Calculated properties

With revPBE, we obtain for the (11-20) wurtzite cadmium monosulfide surface (8.4 Å thick layer) an electron affinity of 4.16 eV. When CdS (P63mc) is measured, the electron affinity is 4.5 eV.
Calculations on a (11-20) film of NiCu (about 7 Å thick ({110} on the underlying cubic axes), with Ru for the outermost Cu) with GGA-PBEsol yield a mean nearest-neighbor separation of 2.442 Å, a thickness d from the bottommost to the topmost atom of 6.311 Å and a first-neighbor distance from a substitutional site to the film's host atoms of 2.488 Å.
With GGA-PBE, we obtain for the (001) tetragonal Al2Ti surface (I41/amd) (18.2 Å thick layer) a surface formation energy of 1.58 J/m^2.
With GGA-PBE, we obtain for the (101) ThCr2Si2-type Co2SrP2 surface (10.6 Å thick layer) (remark: doubtful: it includes the strain energy of another functional's geometry) a surface formation energy of 1.08 J/m^2.
With GGA-PBE, we obtain for a neutral yttrium self-interstitial (Y_i) in tetragonal InYN2 (P4/mmm) (32-atom host supercell, chemical potentials taken from the elemental phases) (remark: doubtful) an E_form of 2.21 eV.
Calculations on the (100) tetragonal Ag2NaSbS4 surface (I-42m) (6.1 Å thick layer) with HSE06@PBE yield a calculated VBM–CBM gap of 2.43 eV.
With DFT-LDA, we obtain for a (110) film of CoAl (about 8 Å thick, with Ru for the outermost Al) a density of states N(E) averaged over approximately E_F ± 0.2 eV of 1.335 states/eV per atom, a spin polarization near the Fermi level of -4.65 % and a maximum local spin moment of 1.015 μ_B.
With GGA-PBEsol, we obtain for the (110) β-thorium chloride surface (17.9 Å thick layer) an ionization potential (IP) of 8.16 eV.
With HSE06@PBE, we obtain for the (110) cubic zinc monosulfide surface (3.8 Å thick layer) an electron affinity of 3.06 eV. Experiment gives the (110) surface of ZnS (F-43m) an electron affinity of 3.8 eV ((110) face, photoemission ionisation energy minus band gap).
Calculations on tetragonal Ga2InB2P5 (I-4m2) with PBE+D3(BJ) (remark: doubtful: it includes the strain energy of another functional's geometry) yield a heat of formation of -0.12 eV per atom.
Calculations on cubic SnFe3 (Fm-3m) with GGA-PBE yield a density of states N(E) averaged over approximately E_F ± 0.4 eV of 0.866 states/eV per atom, a spin polarization near the Fermi level of -35.83 % and a maximum local spin moment of 2.510 μ_B. Experiment gives SnFe3 (D0_19, P63/mmc) an ordered moment of 2.27 μB (for Fe, 77 K).
Calculations on monoclinic V2TiZr5C4N4 (P2/m) with MACE-MPA-0 (machine-learned potential) yield a heat of formation of -1.17 eV per atom.
Calculations on a 2D sheet of monoclinic WNbSe4 (C2/m) (2 layers thick) with GGA-PBE yield a work function Φ of 5.43 eV.
With HSE, we obtain for a 2D sheet of germanium(II) selenide a calculated largest spacing between adjacent energy levels near the Fermi level of 1.250 eV and a calculated energy separation between the highest filled and lowest empty states of 1.250 eV.
Calculations on L12 AuPd3 (Pm-3m) with GGA-PBEsol yield an a of 3.925 Å, a volumetric mass density of 14.18 g/cm^3, a mean nearest-neighbor separation of 2.775 Å and a shortest interatomic contact of 2.775 Å.
With GGA-PBEsol, we obtain for the (10-10) C14 Al2Hf surface (9.0 Å thick layer) a mean nearest-neighbor separation of 2.709 Å, a film thickness t from the outermost nuclear positions of 8.015 Å and a shortest interatomic contact of 2.459 Å.